Crystal; Space group; System; Method; Remark; Result; experiment
Li4NF; I41/a, tetragonal; neutral missing F atom (VF), supercell size: 24 atoms, reference: pure elements; DFT-PBEsol; -; formation energy 6.20 eV; -
(010)-oriented AuCuSn2 surface; Imm2, orthorhombic; 10.7-Å-thick slab; DFT (LDA); -; work function Φ 4.51 eV; -
ordered AlTe0.5Se0.5; P63mc, hexagonal; Sb atom occupying a Se lattice site (SbSe), 1 out of 8; DFT (LDA); doubtful: the moment doesn't fit the electron count, so bands are partly filled on this k-mesh; "M_tot per cell 0.737 μB; maximum local spin moment 0.087 μB"; -
HfTiGe2Si2; C2, monoclinic; -; DFT-PBEsol; -; "a-axis length 5.000 Å; b 8.535 Å; cell length c 5.065 Å; theoretical density 7.552 g/cm3; average distance from each atom to its closest neighbor 2.621 Å; conventional unit-cell parameter β 119.5 degrees"; -
(001)-oriented NbPSe surface; Immm, orthorhombic; 12.4-Å-thick slab; DFT-PBEsol; -; "average distance from each atom to its closest neighbor 2.507 Å; separation of the film's two opposite outermost atomic planes 11.12 Å; shortest interatomic distance 2.313 Å"; -
(100)-oriented AlBP2 surface; C2/m, monoclinic; 5.9-Å-thick slab; DFT-PBE; doubtful; work function Φ 4.81 eV; -
TaSe2; P63/mmc, hexagonal; As atom occupying a Se lattice site (AsSe), 1 out of 16; optB88-vdW; -; density of states within about 0.4 eV of the Fermi energy 0.674 states/eV per atom; -
α-cristobalite SiO2; P41212, tetragonal; neutral H interstitial (H_i), oxygen-rich, 24 atoms/cell; WC; doubtful: it includes the strain energy of another functional's geometry; formation energy 2.13 eV; -
(10-10)-oriented LiC6 surface; P6/mmm, hexagonal; 3.7-Å-thick slab; rSCAN; doubtful: it includes the strain energy of another functional's geometry; specific surface energy 3.70 J/m^2; -
MoN; P63/mmc, hexagonal; neutral missing N atom (VN), molybdenum-rich, 32 atoms/cell; vdW-DF; doubtful: it includes the strain energy of another functional's geometry; formation energy 0.21 eV; -
(11-20)-oriented ordered Si0.5Ge0.25Sn0.25 surface; P3m1, trigonal; H-terminated 6.1 Å slab; DFT-PBE; -; EA 3.23 eV; -
(110)-oriented GaSb-I surface; -; 8.6-Å-thick slab; DFT (LDA); -; specific surface energy 0.64 J/m^2; -
Ba2SnPbO6; -; slab model of the (100) surface, roughly 9 Å in thickness, outermost O sites occupied by S; HSEsol; -; theoretical direct band gap 1.072 eV; -
Pb2Sn4Se3Te3; P2/m, monoclinic; neutral Se-on-Pb antisite defect (SePb) (next to 4 Se and 2 Te), supercell size: 24 atoms, reference: pure elements; DFT-PBEsol; -; formation energy 1.82 eV; -
GaAl2Sb3; P3m1; (11-20) surface, 6.6 Å film; DFT-PBE; -; EA 4.73 eV; -
In2Ga2AlSb5; C2, monoclinic; Cd atom occupying a Ga lattice site (CdGa) (site 2 of 2), 1 out of 6; DFT-PBEsol; -; substitution energy 0.49 eV; -
Zr2TiSe6; -; neutral missing Zr atom (VZr) in a sheet, 36-atom simulation cell; DFT-PBE; -; work function Φ 5.97 eV; -
Cu2As; P4/nmm, tetragonal; -; PET-MAD-S 1.6 (machine-learned potential); -; average volume per atom 13.9 Å³/atom; volume = 14.21 Å³/atom (diffraction)
(10-10)-oriented NiPt surface; R-3m, rhombohedral; 6.2-Å-thick slab; DFT-PBEsol; -; magnetization M 0.56 μB per atom; -
(010)-oriented ordered Sn0.5Ge0.5O2 surface; Cmmm, orthorhombic; 13.3-Å-thick slab; PBE+D3; -; EA 6.78 eV; -
YTaO4; P21/c, monoclinic; -; DFT-PBEsol; -; average volume per atom 13.0 Å³/atom; YTaO4 (P2/c): volume = 12.25 Å³/atom (diffraction)
HfZrTiN3; P3m1, trigonal; neutral missing N atom (VN) (next to 3 Ti and 3 Zr), 24-atom simulation cell; DFT-PBE; -; density of states within about 0.4 eV of the Fermi energy 0.378 states/eV per atom; -
In4GaPAs4; Imm2; (010) surface, 6.3 Å film; DFT-PBE; -; EA 4.55 eV; -
(11-20)-oriented MgSiN2 surface; P3m1, trigonal; 6.2-Å-thick slab; DFT (r2SCAN); -; specific surface energy 1.11 J/m^2; -
Cd2AsPO6; -; sheet; DFT-PBE; -; theoretical band gap Eg 1.10 eV; -
CoNiAl2; P4/mmm, tetragonal; Zn atom occupying a Co lattice site (ZnCo), 1 out of 8; DFT-PBE; doubtful: it includes the strain energy of another functional's geometry; substitution energy 1.18 eV; -
B2 CoFe; Pm-3m; neutral Co-on-Fe antisite, 32-atom cell; DFT-PBEsol; -; "density of states within about 0.4 eV of the Fermi energy 0.769 states/eV per atom; spin polarization around the Fermi energy -57.57 %; M_tot per cell 70.46 μB; maximum local spin moment 2.745 μB"; -
ordered W0.5Mo0.5O3; Pmn21, orthorhombic; atomically thin sheet, number of layers: 1; r²SCAN+rVV10; doubtful; E_vac − E_VBM 8.53 eV; -
BiSbSeTe2; R3m, rhombohedral; atomically thin sheet, 2 monolayers; PBE+D3(BJ); -; directional harmonic mean hole mass ⟨1/mh*⟩⁻¹ 0.293 m0; -
TiMoS4; P-6m2, hexagonal; neutral missing S atom (VS) (next to 3 Ti), 24-atom simulation cell; DFT (LDA); doubtful; density of states within about 0.4 eV of the Fermi energy 0.264 states/eV per atom; -
Sn3S5Se; P3m1, trigonal; As atom occupying a S lattice site (AsS) (site 5 of 5), 1 out of 20; PBE+D3; -; "M_tot per cell 1 μB; maximum local spin moment 0.476 μB"; -
Nb2ZrTiO8; I4/mmm; -; DFT-PBEsol; -; maximum local spin moment 0.443 μB; -